{"compound": "ZrMgSi", "space_group": "P-6m2, no. 187", "method": "r2SCAN meta-GGA", "DOS within ~0.2 eV of EF [states/eV per atom]": 0.271, "average electron speed at the Fermi level [10⁵ m/s]": 4.386, "ħω_p (directional average) [eV]": 2.900, "basal-plane Drude plasma energy ħω_p [eV]": 2.446, "ħω_p,c [eV]": 3.641, "ρ0λ averaged over transport directions [10⁻¹⁶ Ω m²]": 30.54}
{"compound": "Zr2VSi2", "space_group": "P4/mbm", "method": "HSE06 hybrid DFT", "DOS within ~0.2 eV of EF [states/eV per atom]": 0.362}
{"compound": "Ti", "space_group": "Fddd", "method": "LAK", "DOS within ~0.2 eV of EF [states/eV per atom]": 1.834, "average electron speed at the Fermi level [10⁵ m/s]": 2.337}
{"compound": "PdIn2", "space_group": "I4/mcm, no. 140", "method": "vdW-DF3-opt2", "remark": "doubtful", "DOS within ~0.2 eV of EF [states/eV per atom]": 0.387}
{"compound": "Rh3Ag2Sb", "space_group": "P-3m1, no. 164", "method": "DFT-LDA", "DOS within ~0.2 eV of EF [states/eV per atom]": 0.911}
{"compound": "TaNb2Mo5", "space_group": "I4/mmm, no. 139", "system": "(001) plane strained biaxially by -1.5%, remaining dimensions unchanged", "method": "r²SCAN+SOC", "DOS within ~0.2 eV of EF [states/eV per atom]": 0.504, "total energy per atom referenced to zero strain [meV atom⁻¹]": 13.51, "mean biaxial stress (tension positive) [GPa]": -9.097}
{"compound": "SrMgIn4Pd2", "space_group": "Immm, no. 71", "method": "DFT (PBEsol)", "DOS within ~0.2 eV of EF [states/eV per atom]": 0.395}
{"compound": "MnCo2Sn", "space_group": "Fm-3m, no. 225", "system": "uniaxial [110] strain of -3%", "method": "DFT-LDA", "DOS within ~0.2 eV of EF [states/eV per atom]": 0.367, "average electron speed at the Fermi level [10⁵ m/s]": 4.826, "DOS spin polarization near EF [%]": 66.81, "maximum site-projected spin moment [Bohr magnetons]": 3.060, "observed": "unstrained MnCo2Sn (L2_1, Fm-3m): ordered moment = 3.6 μB (for Mn)"}
{"compound": "RuCoAl", "space_group": "Cmcm", "method": "rMGGAC", "DOS within ~0.2 eV of EF [states/eV per atom]": 0.608, "DOS spin polarization near EF [%]": -45.79, "maximum site-projected spin moment [Bohr magnetons]": 2.174}
{"compound": "TiSiTa2C4", "space_group": "P2/m, no. 10", "method": "DFT (PBEsol)", "DOS within ~0.2 eV of EF [states/eV per atom]": 0.320, "GH [GPa]": 177.2, "E_VRH [GPa]": 441.4, "VRH Poisson's ratio": 0.245, "longitudinal sound velocity vl (polycrystalline) [km s⁻¹]": 7.250, "S-wave velocity of the polycrystalline material [km s⁻¹]": 4.213}
{"compound": "TaHfC2", "space_group": "R3m, no. 160", "method": "DFT (PBEsol)", "DOS within ~0.2 eV of EF [states/eV per atom]": 0.430, "average electron speed at the Fermi level [10⁵ m/s]": 3.975, "GH [GPa]": 160.8, "E_VRH [GPa]": 404.2, "C11 [GPa]": 509.3, "C12 [GPa]": 138.7, "observed": "TaHfC2 (alloy, Fm-3m): Young's modulus = 559.3 GPa"}
{"compound": "Co3NCl2I", "space_group": "Pm", "method": "r²SCAN+rVV10", "remark": "doubtful: two programs disagree under rVV10", "DOS within ~0.2 eV of EF [states/eV per atom]": 0.183, "DOS spin polarization near EF [%]": 65.85}
{"compound": "Zr4CN3", "space_group": "Pm", "system": "on the lattice of Nb4CN3", "method": "r2SCAN meta-GGA", "DOS within ~0.2 eV of EF [states/eV per atom]": 0.301}
{"compound": "NbSn2", "space_group": "I4/mcm, no. 140", "method": "r2SCAN meta-GGA", "DOS within ~0.2 eV of EF [states/eV per atom]": 0.581}
{"compound": "HgBiP", "space_group": "P3m1", "method": "LDA (VWN)", "DOS within ~0.2 eV of EF [states/eV per atom]": 0.318}
{"compound": "TiNb2Sb", "space_group": "Ama2, no. 40", "method": "r2SCAN meta-GGA", "DOS within ~0.2 eV of EF [states/eV per atom]": 1.092}
{"compound": "CdNSe3", "space_group": "R-3", "method": "r²SCAN+D4", "DOS within ~0.2 eV of EF [states/eV per atom]": 0.172}
{"compound": "BaPd3Au2", "space_group": "P6/mmm, no. 191", "method": "DFT-LDA", "DOS within ~0.2 eV of EF [states/eV per atom]": 0.656}
{"compound": "LaNi2Al3", "space_group": "P6/mmm, no. 191", "method": "HSE06 hybrid DFT", "DOS within ~0.2 eV of EF [states/eV per atom]": 0.459, "GH [GPa]": 62.90, "E_VRH [GPa]": 158.2, "C11 [GPa]": 184.1, "C12 [GPa]": 54.79, "C13 [GPa]": 78.13}
{"compound": "BaLiSn", "space_group": "P63/mmc, no. 194", "method": "LDA (VWN)", "DOS within ~0.2 eV of EF [states/eV per atom]": 1.145}
{"compound": "ZnPt", "space_group": "Pm-3m, no. 221", "method": "DFT (PBEsol)", "DOS within ~0.2 eV of EF [states/eV per atom]": 0.460}
{"compound": "Mg4Cu3Ga", "space_group": "P4/mmm", "method": "r²SCAN+SOC", "DOS within ~0.2 eV of EF [states/eV per atom]": 0.273}
{"compound": "Hf4CoSi", "space_group": "I422, no. 97", "system": "in the unit cell of Ta4CoSi", "method": "GAM", "DOS within ~0.2 eV of EF [states/eV per atom]": 0.837}
{"compound": "NiAl3", "space_group": "C2/m, no. 12", "system": "ε = +2% along [100], all other strain components zero", "method": "r2SCAN meta-GGA", "DOS within ~0.2 eV of EF [states/eV per atom]": 0.457, "average electron speed at the Fermi level [10⁵ m/s]": 6.811, "total energy per atom referenced to zero strain [meV atom⁻¹]": 2.442, "uniaxial normal stress (compression negative) [GPa]": 2.852}
{"compound": "YAgAl", "space_group": "P-62m, no. 189", "system": "in the unit cell of YCuAl", "method": "r2SCAN meta-GGA", "DOS within ~0.2 eV of EF [states/eV per atom]": 0.408}
{"compound": "TiSi", "space_group": "Cmcm, no. 63", "method": "r2SCAN meta-GGA", "DOS within ~0.2 eV of EF [states/eV per atom]": 0.353, "average electron speed at the Fermi level [10⁵ m/s]": 3.419, "ħω_p (directional average) [eV]": 3.053, "ρ0λ averaged over transport directions [10⁻¹⁶ Ω m²]": 23.11}
{"compound": "CoSn2", "space_group": "I4/mcm, no. 140", "method": "SG4", "DOS within ~0.2 eV of EF [states/eV per atom]": 0.478}
{"compound": "Hf2GaC", "space_group": "R-3m, no. 166", "method": "DFT (PBEsol)", "DOS within ~0.2 eV of EF [states/eV per atom]": 0.272, "average electron speed at the Fermi level [10⁵ m/s]": 6.126, "GH [GPa]": 97.42, "E_VRH [GPa]": 239.5, "ħω_p (directional average) [eV]": 4.400, "basal-plane Drude plasma energy ħω_p [eV]": 5.032}
{"compound": "Cr2IrAu5", "space_group": "I4/mmm, no. 139", "method": "DFT-LDA", "DOS within ~0.2 eV of EF [states/eV per atom]": 0.669, "DOS spin polarization near EF [%]": 72.12, "maximum site-projected spin moment [Bohr magnetons]": 3.513}
{"compound": "TiS", "space_group": "P63/mmc, no. 194", "system": "strained +3% in shear between [11-20] and [1-100]", "method": "HSE06 hybrid DFT", "DOS within ~0.2 eV of EF [states/eV per atom]": 0.309, "average electron speed at the Fermi level [10⁵ m/s]": 3.444, "total energy per atom referenced to zero strain [meV atom⁻¹]": 1.263, "τ_shear [GPa]": 1.463}
{"compound": "CaZnSi", "space_group": "C2/m", "method": "optB88-vdW", "DOS within ~0.2 eV of EF [states/eV per atom]": 0.285}
{"compound": "AlB3P2As2", "space_group": "P3m1, no. 156", "system": "-1% biaxial strain parallel to (0001)", "method": "r2SCAN meta-GGA", "DOS within ~0.2 eV of EF [states/eV per atom]": 0.153, "total energy per atom referenced to zero strain [meV atom⁻¹]": 2.410, "mean biaxial stress (tension positive) [GPa]": -2.659}